formula & space group & case & functional & remark & result & experiment \\
\hline
La3O24Y13 & C2 & - & r²SCAN & - & cv at 298 K 0.418 J g⁻¹ K⁻¹ & - \\
Cu2ZrTeS2 & C2/m & electrons & r2SCAN + SOC & The undoped crystal's own electrons and holes change the coefficient by 10 μV/K or more up to 10¹⁸ per cm³ at 300 K, up to 10¹⁹ at 600 K and up to 10²⁰ at 900 K, and the second set's often at heavier doping and lower temperature too. Those values, of which some even have their sign reversed, hang on the gap, and on giving electrons and holes the same relaxation time. r2SCAN usually makes a gap too narrow. HSE06 gives these bands a gap of 0.65 eV & peak τ-scaled power factor σS²/τ at 300 K 5.2 ×10¹⁰ W/(m K² s); peak τ-scaled power factor σS²/τ at 600 K 13 ×10¹⁰ W/(m K² s); peak τ-scaled power factor σS²/τ at 900 K 17 ×10¹⁰ W/(m K² s) & - \\
Li2CoW2O8 & P-1 & - & r2SCAN+U and HSE06 & - & position of the strongest infrared absorption band 548 1/cm; absolute infrared intensity of the most intense band 1839 km/mol; infrared intensity sum 11281 km/mol; highest polar LO phonon frequency 964 1/cm & - \\
PdPt2Sn4 & R-3m & - & r²SCAN & - & rms Fermi velocity 1.01 ×10⁶ m/s; ω_log 9.2 meV; ħω̄_2 12 meV; EPC constant λ × second moment of the phonon energy ⟨ω²⟩ 54 meV²; phonon energy at which the cumulative electron-phonon coupling λ(ω) reaches half its total 8.4 meV; energy of the highest-frequency phonon mode 25 meV & - \\
SrCu3Ru4O12 & Im-3 & - & r²SCAN & - & DOS-weighted average phonon frequency ωav 352 1/cm; Debye temperature θD from the average phonon frequency 675 K; maximum phonon gap 23 1/cm; zero-point energy 65.5 meV/atom; cv at 298 K 0.441 J g⁻¹ K⁻¹ & - \\
Cu4SnP10 & R3m & electrons & r2SCAN + SOC & The undoped crystal's own electrons and holes change the coefficient by 10 μV/K or more up to 10¹⁹ per cm³ at 900 K, and the second set's often at heavier doping and lower temperature too. Those values hang on the gap, and on giving electrons and holes the same relaxation time. r2SCAN usually makes a gap too narrow. HSE06 gives these bands a gap of 1.04 eV & S at carrier concentration 1e+18 cm⁻³ and T = 900 K -308 μV/K; S at carrier concentration 1e+19 cm⁻³ and T = 900 K -377 μV/K; S at carrier concentration 1e+20 cm⁻³ and T = 900 K -224 μV/K; S at carrier concentration 1e+21 cm⁻³ and T = 900 K -91 μV/K & - \\
copper barium tin sulfide (BaCu2SnS4) & P3121 & 300 K & r²SCAN & - & phonon frequency at 50% of cumulative κ_lat (grain size 100 nm) 39 1/cm; phonon frequency at 90% of cumulative κ_lat (grain size 100 nm) 61 1/cm & - \\
CsHoK2O8P2 & P-3m1 & n-type carriers & HSE06 & - & S at carrier concentration 1e+18 cm⁻³ and T = 900 K -542 μV/K; S at carrier concentration 1e+19 cm⁻³ and T = 900 K -346 μV/K; S at carrier concentration 1e+20 cm⁻³ and T = 900 K -168 μV/K & - \\
zinc chromite (ZnCr2O4) & Fd-3m & - & r2SCAN+U & without LO-TO splitting & top zone-centre optical mode 687 1/cm & highest zone-centre phonon 688 cm⁻¹ (cubic spinel, single crystal, 300 K, Raman scattering) \\
CsPrS2 & R-3m & - & r2SCAN+rVV10 & 4f levels left out & E above hull 0.0 meV/atom; crystallographic density Dx 4.46 g cm⁻³ & - \\
BaYZn3GaO7 & P63mc & - & r²SCAN & - & calculated minimum vertical gap between the valence and conduction bands 2.86 eV & - \\
berlinite (AlPO4) & P3121 & at 300 K & r²SCAN & - & phonon frequency at 50% of cumulative κ_lat (grain size 100 nm) 87 1/cm; phonon frequency at 90% of cumulative κ_lat (grain size 100 nm) 357 1/cm & - \\
CoO8SbSr4 & Cmmm & - & r2SCAN+U and HSE06 & - & position of the strongest infrared absorption band 359 1/cm; absolute infrared intensity of the most intense band 2255 km/mol; infrared intensity sum 10523 km/mol; highest polar LO phonon frequency 747 1/cm & - \\
F6NiPt & R-3 & - & PBEsol+U & without LO-TO splitting & top zone-centre optical mode 610 1/cm & - \\
La3O7Ta & P-1 & 600 K & r²SCAN & - & cubic force at classical thermal amplitudes (% of harmonic) 21; percent of heat-carrying phonon scattering due to four-phonon processes 11; percent of lattice heat conduction due to interband phonon tunneling 34 & - \\
BeCdO2 & Pna21 & 600 K & r²SCAN & - & phonon frequency at 50% of cumulative κ_lat (grain size 100 nm) 76 1/cm; phonon frequency at 90% of cumulative κ_lat (grain size 100 nm) 454 1/cm & - \\